PBE+D3(BJ) run on tetragonal CuSnO₂ (I4mm, No. 107) finished: N(E) within ~0.2 eV of E_F = 0.566 states/eV per atom, average v_F = 3.029 10⁵ m/s, spin polarization around the Fermi energy = -7.75 %, polycrystalline shear modulus in the Voigt-Reuss-Hill approximation = 22.45 GPa, E_VRH = 62.04 GPa, C11 = 128.2 GPa
PBEsol run on rock salt zirconium nitride (Fm3̄m, No. 225), [111] axis strained uniaxially by +3% (remark: without LO-TO splitting) finished: highest-frequency Γ mode without LO–TO splitting = 488 cm-1
AM05 run on orthorhombic SnGe₇ (Pmm2, No. 25) finished: atomic volume = 25 Å³ per atom
optB88-vdW run on Ni2OSCl2 (Pmm2) finished: ΔH_f = -0.8 eV atom⁻¹
HSE06 run on orthorhombic barium titanate (Amm2, No. 38), external pressure of 3 GPa finished: calculated energy band gap = 3.7 eV; vs measured: BaTiO3 (P4mm) at ambient pressure: band gap 3.55 eV (polycrystal, optical band gap)
PBEsol run on cubic Zn₄WO₇ (F4̄3m, No. 216) finished: CBM effective mass = 1.11 m0
PBE0@PBE run on monoclinic InGaAl₂N₄ (Pm, No. 6) finished: calculated lowest direct band-gap energy E_dir = 3.202 eV
PET-OMat-S (machine-learned potential) run on Li3VS4 (P-43m) finished: polycrystalline shear modulus in the Voigt-Reuss-Hill approximation = 5.48 GPa, E_VRH = 14.23 GPa, C11 = 29.76 GPa, C12 = 2.82 GPa, C44 = 2.69 GPa, polycrystalline Poisson's ratio ν (Hill average) = 0.299
r2SCAN run on tetragonal TaNb₂B₂ (P4/mbm, No. 127), (001) biaxial strain, ε_∥ = +4.5%, ε_⊥ = 0 finished: mean nearest-neighbour (NN) spacing = 2.307 Å, shortest bond length from Ta to its first coordination sphere = 2.642 Å, longest Ta–neighbour distance in the first coordination sphere = 2.901 Å
LDA run on rhombohedral BiPFe₂O₆ (R3m, No. 160), ferromagnetic (101̄1) planes stacked antiferromagnetically finished: magnetization M = 0.0 μ_B/atom
LDA run on Heusler Ni2MnSn (Fm-3m) finished: atomic volume = 13 Å³ per atom; vs measured: volume 13.85 Å³/atom (diffraction)
PBE run on hexagonal scandium oxysulfide (P6₃/mmc, No. 194) finished: CBM effective mass = 0.80 m0
PBEsol run on tetragonal AgLiCuS₂ (I4̄m2, No. 119), external pressure of 8 GPa finished: N(E) within ~0.2 eV of E_F = 0.514 states/eV per atom
PBEsol run on tetragonal tin dioxide (I4₁/amd, No. 141), at the lattice parameters of TiO₂ finished: CBM effective mass = 0.30 m0; vs measured: unstrained SnO2 (P42/mnm): electron mass 0.3 m_e (density-of-states)
HSE06 run on trigonal MgZnAsCl (P3m1, No. 156), external pressure of 1.5 GPa finished: calculated energy band gap = 0.4 eV
LDA run on tetragonal Au₂Cu₂InSb (I4mm, No. 107) finished: N(E) within ~0.2 eV of E_F = 0.313 states/eV per atom
SevenNet-0 (machine-learned potential) run on monoclinic In₆Se₇ (P2₁/m, No. 11), +2% strain along [100], no Poisson relaxation finished: strain-induced change in total energy = 1.716 meV per atom, σ (uniaxial, tension positive) = 1.000 GPa
HSEsol run on TaVSn2S6TeSe (P3m1), +2.4% biaxial strain in the (0001) plane finished: magnetization M = 0.1 μ_B/atom
r2SCAN run on orthorhombic hafnium germanate (Cmmm, No. 65), at the lattice parameters of TiGeO₄ finished: lowest ω_opt(Γ) (< 0 if imaginary) = -81.58 cm-1
CHGNet 0.3.0 (machine-learned potential) run on fluorite-type CoSi2 (Fm-3m), +1.2% uniaxial strain along [111] (remark: without LO-TO splitting) finished: highest-frequency Γ mode without LO–TO splitting = 206 cm-1
PET-OMAD-S+D3(BJ) (machine-learned potential) run on monoclinic GeSi₅N₈ (Pm, No. 6), biaxially strained by -3% in the (001) plane finished: atomic volume = 10 Å³ per atom
RPBE run on orthorhombic CaCdPCl (Pmm2, No. 25) finished: atomic volume = 26 Å³ per atom
PBE+D3(BJ) run on Sn2S3Se (Cm), +0.75% biaxial strain in the (100) plane (remark: without LO-TO splitting) finished: highest-frequency Γ mode without LO–TO splitting = 313 cm-1
r2SCAN run on cubic CuRh₂O₄ (Fd3̄m, No. 227) finished: maximum atom-resolved spin moment = 0.307 μ_B; vs measured: CuRh2O4 (tetragonally distorted spinel, I41/amd): ordered moment 0.56 μB (powder, for Cu, 4 K, neutron scattering)
SevenNet-l3i5 (machine-learned potential) run on rhombohedral PbCdSe₂ (R3m, No. 160) (remark: without LO-TO splitting) finished: highest-frequency Γ mode without LO–TO splitting = 160 cm-1
PBE run on HfCo2 (Fd-3m), at 12 GPa (remark: without LO-TO splitting) finished: highest-frequency Γ mode without LO–TO splitting = 357 cm-1
PBEsol run on Ruddlesden-Popper Sr2ZrO4 (I4/mmm) (remark: without LO-TO splitting) finished: highest-frequency Γ mode without LO–TO splitting = 599 cm-1
rev-vdW-DF2 run on hexagonal WMoS₄ (P6̄m2, No. 187) finished: atomic volume = 18 Å³ per atom
PBEsol run on Ti3C2Si (P63/mmc) finished: length of lattice vector a = 3.043 Å, lattice parameter c = 17.59 Å, volumetric mass density = 4.608 g cm⁻³, mean nearest-neighbour (NN) spacing = 2.191 Å, shortest bond length from Ti to its first coordination sphere = 2.074 Å, longest Ti–neighbour distance in the first coordination sphere = 2.167 Å; vs measured: a = 3.067 Å, density 4.5 g/cm³ (polycrystal, 298 K)
PBEsol run on rhombohedral Co₂Au₃ (R3̄m, No. 166) (remark: doubtful: it includes the strain energy of another functional's geometry) finished: ΔH_f = 0.3 eV atom⁻¹
r2SCAN run on NaLi3H8N4 (C2), at 1.5 GPa finished: calculated lowest direct band-gap energy E_dir = 3.542 eV
PBEsol run on Y6ScInN8 (C2/m), -1% biaxial strain in the (001) plane finished: longest Sc–neighbour distance in the first coordination sphere = 2.337 Å, out-of-plane strain normal to (001) = 0.574 %